DFT results

Q: What does GGA-PBEsol give for Zr4Cd (space group C2/m)?
A: The mean density of states in a window of roughly ±0.2 eV centred on E<sub>F</sub> is 1.064 states/eV per atom.

Q: What does r²SCAN give for Ga2PAs (space group Cm) (+1% biaxial strain in the (010) plane)?
A: The longest As bond length in the first coordination shell is 2.471 Å and the lattice strain Δd/d<sub>0</sub> of the (010) planes is -0.481 %.

In experiments on As (R-3m), the highest zone-centre phonon is 256 cm⁻¹ (at room temperature, by Raman spectroscopy, on a single crystal).
Q: What does DFT-LDA give for gray As (+2% uniaxial strain along [1-100], other dimensions held) (remark: without LO-TO splitting)?
A: The top zone-centre optical mode is 232 cm-1.

Q: What does SevenNet-0 (machine-learned potential) give for Mn3Fe2Co2 (space group R3m)?
A: The bulk modulus K is 266 GPa.

Q: What does HSE give for MoWRu2Ni4Si10 (space group C2)?
A: The calculated bandgap energy is 0.00 eV.

Task: estimate the r²SCAN result for TlC<sub>4</sub>O<sub>2</sub>F<sub>2</sub> (space group #2) (-0.75% uniaxial strain along [010]).
Answer: m<sub>e</sub>* 1.07 m0

Q: What does optB88-vdW give for PtAgBr<sub>6</sub> (space group #12)?
A: The calculated bandgap energy is 0.00 eV.

Q: What does r²SCAN give for Hg<sub>3</sub>ZnSe<sub>4</sub> (space group #38) (+0.5% biaxial strain in the (100) plane)?
A: The volume is 27.9 Å^3/atom.

Task: estimate the B1WC result for Cs<sub>2</sub>MnF<sub>6</sub> (space group #164).
Answer: calculated bandgap energy 4.98 eV

Task: estimate the DFT-LDA result for Cu<sub>2</sub>TlAlSe<sub>4</sub> (space group #5) (remark: doubtful: it includes the strain energy of another functional's geometry).
Answer: energy relative to the I-42m ordering 2.566 meV per atom

Q: What does GGA-PBEsol give for GdCuO<sub>2</sub> (space group #166)?
A: The volume is 15.7 Å^3/atom.

Task: estimate the HSE12s result for HfZr6In (space group Amm2) (+1.6% uniaxial strain along [001], other dimensions held).
Answer: calculated bandgap energy 0.00 eV

Task: estimate the PET-OMat-S+D3(BJ) (machine-learned potential) result for Ga<sub>6</sub>AlAs<sub>6</sub>Sb (space group #160) (+1.5% biaxial strain in the (11-20) plane).
Answer: strain energy per atom 4.474 meV per atom and mean biaxial stress (tension positive) 1.974 GPa

Task: estimate the optB88-vdW result for NbSe2 (space group C2/m) (remark: doubtful: it includes the strain energy of another functional's geometry).
Answer: E<sub>form</sub> -0.85 eV atom⁻¹

Q: What does r2SCAN+SOC give for MoCu (space group #51) (on the lattice of MoIr)?
A: The mean density of states in a window of roughly ±0.2 eV centred on E<sub>F</sub> is 0.710 states/eV per atom and the mean Fermi speed is 3.945 10⁵ m/s.

Q: What does r²SCAN give for HfPd<sub>8</sub> (space group #139)?
A: The E<sub>form</sub> is -0.46 eV atom⁻¹.

Q: What does r²SCAN give for a 2D slab of TaSSe (remark: doubtful)?
A: The WF is 5.86 eV.

Q: What does LC-ωPBE+SOC give for Ba<sub>2</sub>AuP (space group #160)?
A: The bulk modulus K is 25 GPa.

As measured, SiO2 (P42/mnm) has a volume of 7.77 Å³/atom (diffraction).
Task: estimate the GGA-PBEsol result for stishovite (SiO<sub>2</sub>).
Answer: volume 8.0 Å^3/atom

Task: estimate the r2SCAN+D3(BJ) result for Cu<sub>2</sub>MoCl<sub>6</sub> (space group #146).
Answer: mean density of states in a window of roughly ±0.2 eV centred on E<sub>F</sub> 0.537 states/eV per atom, spin polarization near the Fermi level 99.99 % and max. atomic spin moment m<sub>s</sub> 1.998 Bohr magnetons

Q: What does GGA-PBEsol give for In<sub>2</sub>Cu<sub>3</sub>SnSb<sub>3</sub> (space group #8) (+1.5% uniaxial strain along [010]) (remark: doubtful)?
A: The mean density of states in a window of roughly ±0.2 eV centred on E<sub>F</sub> is 0.446 states/eV per atom and the strain energy per atom is 0.445 meV per atom.

Task: estimate the HSE result for PtNi<sub>2</sub>Ge<sub>4</sub> (space group #166) (+2.4% biaxial strain in the (0001) plane, other dimensions held).
Answer: calculated bandgap energy 0.00 eV

Task: estimate the r²SCAN result for RuAgCu2 (space group P2/m) (+2.4% biaxial strain in the (001) plane).
Answer: cell length a 4.815 Å, b 2.607 Å, lattice constant c 4.875 Å, calculated density 9.939 g/cm3, mean nearest-neighbor separation 2.607 Å and shortest center-to-vertex distance in the Cu coordination polyhedron 2.607 Å

Task: estimate the r²SCAN result for stannite Cu<sub>2</sub>ZnGeTe<sub>4</sub>.
Answer: volume 27.2 Å^3/atom

Task: estimate the GGA-PBEsol result for Cr<sub>3</sub>NbZr<sub>2</sub>N<sub>6</sub> (space group #156).
Answer: volume 9.9 Å^3/atom

Task: estimate the GGA-PBEsol result for ZrTi<sub>2</sub>Si<sub>2</sub> (space group #127) (-1% uniaxial strain along [001]).
Answer: calculated bandgap energy 0.00 eV

Task: estimate the HSE result for Ti<sub>2</sub>Ta<sub>2</sub>Ru<sub>2</sub>Co<sub>3</sub>Ni<sub>3</sub> (space group #1).
Answer: mean density of states in a window of roughly ±0.4 eV centred on E<sub>F</sub> 0.768 states/eV per atom

Task: estimate the mBEEF result for GeSi<sub>7</sub>C<sub>2</sub> (space group #44) (at 6 GPa).
Answer: mean density of states in a window of roughly ±0.2 eV centred on E<sub>F</sub> 0.214 states/eV per atom

Task: estimate the r²SCAN result for HgCoS<sub>2</sub> (space group #166).
Answer: E<sub>form</sub> -0.31 eV atom⁻¹

Experiment gives unstrained Ni3Fe (Cu3Au type, Pm-3m) a saturation moment per atom of 1.2 μB (ordered, approximate).
Task: estimate the GGA-PBEsol result for awaruite (Ni<sub>3</sub>Fe) (+3% biaxial strain in the (111) plane).
Answer: magnetic moment per atom 1.20 μB/atom

Task: estimate the PET-OMAD-S+D3(BJ) (machine-learned potential) result for KSrSb (space group #129).
Answer: lowest optical-branch frequency at the BZ center (negative for an imaginary mode) 41.04 cm-1

Q: What does GGA-PBEsol give for Au<sub>2</sub>GeO<sub>3</sub> (space group #9)?
A: The calculated bandgap energy is 0.32 eV.